DFT-PBE run on cubic SnAgNi2 [Fm-3m] finished: enthalpy of formation = -0.04 eV/atom
rev-vdW-DF2 run on WMo3Te8 [Imm2], +3% shear strain between [001] and [010] finished: calculated Eg^dir = 0.922 eV
DFT-r2SCAN run on orthorhombic Ti3CN2 [Immm], (010) in-plane biaxial strain of -1.2% finished: a-axis lattice constant = 2.981 angstrom, lattice parameter b = 4.284 angstrom, unit cell dimension c = 8.969 angstrom, density = 5.325 g/cm³, average nearest-neighbor distance = 2.101 angstrom, shortest bond length from C to its first coordination sphere = 2.097 angstrom
DFT-PBE run on TaZrTe4 [P2/m] finished: electronic density of states near the Fermi level (within about 0.2 eV) = 0.529 states/eV per atom
DFT-PBEsol run on tetragonal Cu3Mn2 [I4/mmm], +0.5% [100] uniaxial strain finished: calculated band gap = 0.00 eV
EAM (force field) run on tetragonal NiPt2Fe [P4/mmm] (remark: not the ground state) finished: bulk elastic modulus = 212 GPa
SevenNet-l3i5 (machine-learned potential) run on Sc5Al2P7 [C2/m] finished: VRH shear modulus G = 32.82 GPa, VRH Young's modulus = 88.63 GPa, VRH Poisson's ratio = 0.350, longitudinal acoustic velocity (polycrystalline average) = 6.619 km/s, transverse elastic wave velocity in the polycrystal = 3.178 km/s, θD from elastic constants = 405.3 K
PET-OMat-S+D3(BJ) (machine-learned potential) run on 2H-AlP, +1% [1-100] uniaxial strain finished: strain energy Es = 0.755 meV per atom, σ_uniaxial (tensile > 0) = 1.203 GPa
DFT-PBE run on rhombohedral Mg7SeTe6 [R-3m], (0001) in-plane biaxial strain of -1.2% finished: mean atomic volume = 25.4 Å3/atom
DFT (LDA) run on monoclinic GaMnSe2Cl [P2/m] (remark: not the ground state) finished: mean atomic volume = 21.1 Å3/atom
PET-MAD-S 1.6 (machine-learned potential) run on VC [P-6m2] finished: mean atomic volume = 9.0 Å3/atom; vs experiment: VC (Fm-3m): volume = 9.14 Å³/atom (diffraction)
DFT (LDA) run on rock-salt LaAs [Fm-3m] finished: bulk elastic modulus = 77 GPa; vs experiment: bulk modulus = 92 GPa